Calculated properties

DFT-PBE gives CaPd2Si2 (space group I4/mmm, tetragonal) a D(E) averaged from about 0.2 eV below to about 0.2 eV above E_F of 0.554 states/eV per atom, a directionally averaged bare plasma frequency of 5.153 eV, an intraband plasma frequency ω_p (E ∥ ab) of 5.033 eV, an unscreened plasma frequency along c of 5.385 eV, a ρ × λ (directional average) of 11.13 10⁻¹⁶ Ω m² and a product of resistivity and electron mean free path in the ab plane of 10.85 10⁻¹⁶ Ω m².

DFT-PBE gives Na3CuI4 (space group R-3m) (at 0.5 GPa) a calculated direct gap E_g,dir of 1.827 eV.

DFT-PBE predicts that Fe3Ag3Ga2 (space group Pmmm, orthorhombic) (+3.38% shear deformation between [010] and [001]) has a calculated band gap of 0.00 eV.

DFT (LDA) gives ordered In0.75Al0.25N (space group Pm, monoclinic) (+1% [100] uniaxial strain) a calculated band gap of 0.34 eV.

PBE+U predicts that Li5Cu2Ni5O12 (space group C2) has an a of 5.226 Å, a b-axis length of 8.657 Å, a c of 9.657 Å and an interaxial angle β in the conventional cell of 97.40 deg.

DFT-r2SCAN gives TaNb2N3 (space group Immm, orthorhombic) (at 4 GPa) a D(E) averaged from about 0.2 eV below to about 0.2 eV above E_F of 0.436 states/eV per atom.

PBE0@PBE gives CdPO3 (space group R3, rhombohedral) (-1.2% [0001] uniaxial strain) a calculated band gap of 3.01 eV.

DFT-r2SCAN predicts that MgAl2CGe (space group P3m1) (at 3 GPa) has a volume per atom of 14.8 A^3/atom.

DFT-PBEsol gives Au5CuSn6 (space group P-3m1, trigonal) (biaxially strained by -0.8% in the (0001) plane) a volume per atom of 21.6 A^3/atom.

DFT-PBEsol predicts that MnPtAs (space group P42/mmc, tetragonal) has a total magnetic moment per atom of 1.46 Bohr magnetons per atom.

DFT (LDA) gives MgCu3S2Se2 (space group P3m1) a D(E) averaged from about 0.2 eV below to about 0.2 eV above E_F of 0.709 states/eV per atom.

MACE-MPA-0 (machine-learned potential) predicts that Sc2AlGa3N6 (space group Pm, monoclinic) (remark: without LO-TO splitting) has a maximum zone-center phonon frequency (no LO-TO splitting) of 639 cm^-1.

DFT-PBE gives bcc tin a volume per atom of 27.6 A^3/atom. As measured, Sn (I41/amd) has a volume of 27.06 Å³/atom (298 K, diffraction).

PET-MAD-S 1.6 (machine-learned potential) predicts that LiLu4AlSe8 (space group F-43m) has a volume per atom of 25.7 A^3/atom.

PET-OMat-S (machine-learned potential) gives CoPt3Si8 (space group R-3m, rhombohedral) a Voigt–Reuss–Hill shear modulus of 23.39 GPa, an E_Hill of 66.60 GPa, an elastic stiffness c11 of 186.1 GPa, an elastic stiffness c12 of 112.1 GPa, an elastic stiffness c13 of 128.5 GPa and an elastic stiffness c33 of 204.1 GPa.

PBE+D3(BJ) predicts that ordered BiOCl0.75Br0.25 (space group Amm2, orthorhombic) (biaxially strained by -1.5% in the (001) plane) has a distance from Cl to its farthest first-shell neighbor of 3.979 Å and an ε_zz (z normal to the (001) plane) of 2.355 %.

HSE06@PBE gives gallium(II) sulfide (space group P63mc, hexagonal) (using the GaSe cell parameters) a calculated band gap of 1.62 eV. Experiment gives unstrained GaS (P63/mmc) a band gap of 2.4 eV (approximate).

DFT (LDA) gives MnCl2 (space group C2/m) (+0.75% shear strain between [100] and [010]) a total magnetic moment per atom of 0.00 Bohr magnetons per atom.

HSE06@PBE predicts that a two-dimensional crystal of BiSbSe3 has a calculated direct gap E_g,dir of 1.532 eV.

DFT (LDA) predicts that a sheet of GaN (remark: without LO-TO splitting) has a maximum zone-center phonon frequency (no LO-TO splitting) of 749 cm^-1.

MACE-MPA-0 (machine-learned potential) gives RuNi2Cu (space group R3m, rhombohedral) a bulk modulus B of 206 GPa.

SCAN predicts that TiPdAgIn (space group F-43m, cubic) has a D(E) averaged from about 0.2 eV below to about 0.2 eV above E_F of 0.567 states/eV per atom and a ⟨v_F⟩ of 3.321 10⁵ m/s.

r²SCAN+D3(BJ) gives SbGaS2Te (space group Imm2) (at 3 GPa) (remark: doubtful: the gap is so narrow that the bands may be crossed or inverted) a calculated band gap of 0.07 eV.

DFT-PBE gives a two-dimensional crystal of vanadium(III) chloride (strained -1.2% along both in-plane axes) an E_vac − E_F of 5.82 eV.